MN12-SX gives rhombohedral double perovskite Ba2BiTaO6 a calculated maximum gap around the Fermi energy of 3.833 eV and a calculated HOMO-LUMO gap of 3.833 eV. In experiments on Ba2BiTaO6 (R-3), the band gap is 3.2 eV (film, 40 nm, optical absorption).
DFT (PBEsol) predicts that Y3CuO(100) (space group No. 63) (5.3 Å film) has an E_vac − EF of 2.9 eV.
r2SCAN meta-GGA predicts that Fe3Al5(110) (space group No. 123) (10.4 Å film) (remark: doubtful) has a total magnetic moment per atom of 0.3 μ_B/atom.
r2SCAN meta-GGA predicts that a neutral Sn vacancy in Ca2Pd4InSn (space group P-3m1) (32-atom cell) has a density of states within about 0.4 eV of the Fermi energy of 0.434 states/eV per atom.
DFT (PBEsol) predicts that BaTaIr (space group No. 129) has a mean atomic volume of 26 Å^3/atom.
PBEsol+SOC gives Mo substituting for Mg in MgCN2 (space group R-3m) (1 in 13) a net spin magnetisation per cell of 1.997 μB, a maximum atom-resolved spin moment of 1.650 μB and a maximum magnitude of the site-projected orbital moment of 0.204 μB.
HSE06 hybrid DFT predicts that neutral Ga on the As site (Ga_As) (site 4 of 7) in In7GaPAs7 (space group No. 1) (32-atom cell) has a calculated HOMO-LUMO gap of 0.000 eV.
HSE06 hybrid DFT predicts that Rb2ReCl6(111) (space group No. 225) (11.5 Å film) (remark: not the ground state) has a surface energy σ of 0.1 J m-2.